Calculated properties

r2SCAN run on Ba2Pt4CuSb3 [C2] finished: net magnetic moment μ = 0.00 μB/atom
HSE06 run on La15AuO24 [P-1] finished: computed direct band gap = 3.59 eV, computed band gap in the presence of spin-orbit coupling = 3.56 eV
r2SCAN run on Cu2NiSn(110) slab [F-43m] finished: r2SCAN E_ads(H2, molecular) = -0.20 eV
r2SCAN run on TlDy15O23(O2) [P1], (113) surface finished: surface energy σ = 1.00 J m-2
G0W0 with spin-orbit coupling run on HfGe4O10 [Pbcn] finished: computed energy gap = 4.80 eV
r2SCAN+U, at the ground state's structure run on Y2HfO5 [Cmcm] finished: estimated energy of the trivalent cerium 5d state below the bottom of the conduction band = 0.05 eV
r2SCAN run on ordered Cd0.5Zn0.5SnO3 [R3] finished: shear elastic modulus = 81 GPa, modulus of elasticity = 212 GPa
r2SCAN run on Ti4Au6N3 [P4/mmm] finished: bulk modulus = 160 GPa
HSE06+D3 run on CsSiBr3 [R3m] finished: computed direct band gap = 1.48 eV, computed band gap in the presence of spin-orbit coupling = 1.47 eV, crystal density = 3.96 g cm⁻³, decomposition energy (negative if stable) = 132 meV per atom
r2SCAN+rVV10 run on In4W6N9 [P-62m] finished: atomic volume = 14.5 Å³/atom
r2SCAN run on Sc4Cu7Be [P-3m1], (01-13) surface finished: surface energy σ = 1.62 J m-2
r2SCAN run on In2WO6 [P212121] finished: net magnetic moment μ = 0.00 μB/atom
r2SCAN run on Mg3Sc2GeS4(201) slab [C2/m] finished: surface energy σ = 0.51 J m-2
rev-vdW-DF2 run on L-antimony(III) oxyfluoride finished: crystal density = 5.17 g cm⁻³, decomposition energy (negative if stable) = 8 meV per atom
HSE06 run on RbGdO2 [R-3m] finished: computed direct band gap = 5.01 eV, computed band gap in the presence of spin-orbit coupling = 4.93 eV
r2SCAN+D4 run on V3SbTe2 [Cmcm] finished: heat of formation = -0.49 eV atom⁻¹
r2SCAN+rVV10 run on 2H-niobium disulfide(0001) slab finished: vacuum work function = 6.28 eV
r2SCAN+rVV10 run on CuHg2InSe4 [Cm] finished: atomic volume = 26.4 Å³/atom
r2SCANh run on Sr23CePoTe7O48 [P-1] finished: crystal density = 5.60 g cm⁻³
DD-r2SCANH with spin-orbit coupling run on Zn8P2SeS3Br2 [P-4] finished: computed energy gap = 3.17 eV
HSE06 run on B-phase vanadium dioxide finished: computed direct band gap = 1.31 eV
r2SCAN run on SmScAl [I4/mmm] finished: shear elastic modulus = 28 GPa, modulus of elasticity = 70 GPa
HSE06 run on CdTi4(AsO4)6 [P-1] finished: computed energy gap = 4.44 eV
HSE06 run on 10H-SiC [P3m1] finished: atomic volume = 10.3 Å³/atom; vs measured: volume = 10.34 Å³/atom (diffraction)